Na3AgTe [P63/m] | optB88-vdW (remark: doubtful: it includes the strain energy of another functional's geometry) | formation energy -0.51 eV per atom
delafossite CuAlO2 [R-3m], +0.5% biaxial strain in the (10-10) plane | PBE0 | theoretical smallest direct gap 4.836 eV
CsRb2ScP2O8 [P-3m1] | DFT (PBEsol) | theoretical smallest direct gap 4.362 eV
rhombohedral LaBr2 [R3m] | rVV10 | volume 33.9 Å³ per atom [measured: LaBr2 (P63/mmc): volume = 33.71 Å³/atom (diffraction)]